Compound & Symmetry & System & Method & Remark & Result & expt. \\
\hline
Zr2ZnIn & P4/mmm, no. 123 & - & HSE06 & - & mean atomic volume 20.1 Å3/atom & - \\
Y2TiInN & P4/mmm & - & rev-vdW-DF2 & - & calculated band-gap energy 0.00 eV & - \\
TiRuNiAl & F-43m, no. 216 & - & HISS & - & mean magnitude of the group velocity on the Fermi surface 4.395 10⁵ m/s; elastic stiffness coefficient c11 136.7 GPa; elastic stiffness coefficient c12 258.4 GPa; elastic stiffness coefficient c44 129.3 GPa & - \\
Cs2Ge2O3 & R-3m & - & r²SCAN & - & calculated band-gap energy 1.45 eV & - \\
Pd4Zn3Al & I4/mmm, no. 139 & - & PBEsol & - & E_f -0.66 eV/atom & - \\
LaIrH6 & R-3m, no. 166 & - & HSE06 & - & calculated direct gap E_g,dir 4.053 eV & - \\
ordered Na0.5Li0.5AuPbTe2 & P2, no. 3 & - & HSE06 & - & mean atomic volume 31.2 Å3/atom & - \\
CdSe (cadmium(II) selenide) & Fm-3m, no. 225 & +2% isotropic strain within the (001) plane & PET-MAD-S 1.6 (machine-learned potential) & - & mean atomic volume 23.5 Å3/atom & unstrained CdSe (P63mc): volume 28.05 Å³/atom (diffraction) \\
ScGaF6 & R-3, no. 148 & - & r²SCAN & - & electron band mass 2.10 m₀ & - \\
CdSiF6 & R-3, no. 148 & - & PBEsol & - & mean atomic volume 12.7 Å3/atom & - \\
ordered Sc0.5Ga0.5N & R-3m, no. 166 & +2.4% strain applied along the [11-20] axis & evGW0@r²SCAN & - & calculated direct gap E_g,dir 4.119 eV & - \\
ordered Ba0.25Ca0.75ZnGe & C2/m, no. 12 & -1.6% strain applied along the [001] axis & HSE06 & - & mean atomic volume 23.4 Å3/atom & - \\
SO3 (sulfur(VI) oxide) & P6322, no. 182 & - & LDA & - & calculated band-gap energy 0.00 eV & - \\
MgTiF6 (magnesium fluorotitanate) & Fm-3m, no. 225 & - & SOGGA & doubtful & hole effective mass (harmonic mean over directions) 3.065 m₀ & - \\
NiO (nickelous oxide) & R-3m, no. 166 & -0.75% strain applied along the [11-20] axis & DD-PBE0 & - & calculated band-gap energy 1.64 eV & unstrained NiO (R-3m): band gap 4.0 eV (powder, O K-edge x-ray emission and absorption) \\
AgPSe & Pnma, no. 62 & - & PET-MAD-S 1.6 (machine-learned potential) & without LO-TO splitting & maximum zone-center phonon frequency (no LO-TO splitting) 405 cm-1 & - \\
LaCoAs & I41md, no. 109 & - & SevenNet-l3i5 (machine-learned potential) & without LO-TO splitting & maximum zone-center phonon frequency (no LO-TO splitting) 188 cm-1 & - \\
VRuBi & F-43m, no. 216 & - & r²SCAN & doubtful & static dielectric constant κ 55.1 & - \\
SnSi7C8 & F-43m & - & mBJ & - & calculated direct gap E_g,dir 2.172 eV & - \\
ScIr2CuB2 & Cmmm, no. 65 & - & HSE06 & - & softest optical mode frequency at q = 0 (negative if unstable) 42.25 cm-1 & - \\
BaSrSi & F-43m, no. 216 & - & PBEsol & - & softest optical mode frequency at q = 0 (negative if unstable) 97.16 cm-1 & - \\
MgNb2S6 & C2/m, no. 12 & - & LDA & doubtful: it includes the strain energy of another functional's geometry & E_f -0.91 eV/atom & - \\
Ca2SnS3 & P-3m1, no. 164 & - & PBEsol & - & elastic stiffness coefficient c13 44.44 GPa; elastic stiffness coefficient c33 102.7 GPa; elastic stiffness coefficient c44 49.34 GPa; VRH Poisson's ratio 0.250; speed of sound (longitudinal, polycrystalline) 5.585 km/s; speed of sound (shear waves, polycrystal) 3.224 km/s & - \\
KMgAs & P4/nmm & - & LDA & - & calculated band-gap energy 1.29 eV & - \\